First-principles data

NaLiLu2O4 (space group I-4m2) by rSCAN => calculated smallest direct gap 4.699 eV
rhombohedral hafnium(IV) silicate (HfSiO4) (space group R-3m), -1.5% biaxial strain in the (0001) plane by r2SCAN (remark: doubtful) => harmonic average of the effective mass of holes over crystal directions 1.971 mₑ
Co5Ge2Si3 (space group C2/m) by PBEsol => length of lattice vector a 12.74 Å, b-axis lattice constant 3.858 Å, c lattice constant 4.804 Å, ρ 7.857 g cm⁻³, mean distance to the closest neighbouring atom 2.347 Å, conventional-cell β 110.2 degrees
monoclinic Ga2BP3 (space group Cc) by LDA => speed of sound (longitudinal, polycrystalline) 7.202 km/s, polycrystalline shear wave velocity 4.319 km/s, elastic-constant Debye temperature T_D 560.2 K
tetragonal NaCuTiN2 (space group P-4m2) by PET-MAD-S 1.6 (machine-learned potential) => mean atomic volume 14 Å^3/atom
hexagonal ruthenium tribromide (RuBr3) (space group P6_3/mcm), -2.4% biaxial strain in the (0001) plane by LDA => mean atomic volume 22 Å^3/atom; vs measured: unstrained RuBr3 (P63/mcm): volume 26.69 Å³/atom (293 K, diffraction)
Mg2CdZnO4 (space group P4mm) by MACE-MPA-0 (machine-learned potential) => wavenumber of the lowest-lying optical phonon at the Brillouin zone centre (negative if imaginary) 81.09 cm^-1
tetragonal Ba2SrMn2O6 (space group I4/mmm) by r2SCAN => net magnetization 0.7 Bohr magnetons per atom